Formula  Symmetry  System  Theory  V/N [Å3/atom]  expt.
NiMoO₃  C2  -  r2SCAN+U  10.9  -
CsGa₃Te₈Cl₁₂  P1  no spin  r2SCAN+rVV10  32.4  -
V3WTe7Se  R3m  -  r2SCAN+rVV10  25.4  -
CuTiSe₂  P3m1  -  r2SCAN+rVV10  19.4  -
In₂C  P2  -  DFT (r2SCAN)  21.6  -
SrBr2  Pnma  -  DFT (r2SCAN)  35.2  volume 37.65 Å³/atom (diffraction)
Cu4Si3  P-3m1  -  DFT (r2SCAN)  14.2  -
Al₆B  P-3m1  -  DFT (r2SCAN)  14.8  -
Ba₂HfNbTe₆  P2₁/c  -  DFT (r2SCAN)  33.2  -
HfTa₂W₄  I4/mmm  -  DFT (r2SCAN)  17.1  -
CsRbCu₄F₁₂  C2  -  r2SCAN+U+rVV10  14.4  -
HfAl4GeSb  Pm  -  DFT (r2SCAN)  21.9  -
YHfGe₂N₅  P2₁/m  -  DFT (r2SCAN)  13.1  -
LiPtSn  P6₃/mmc  -  DFT (r2SCAN)  17.4  -
ZrTi₂Fe₂Rh₃Sn₃  Imm2  -  DFT (r2SCAN)  16.7  -
ScMgCBr  P63mc  -  DFT (r2SCAN)  18.0  -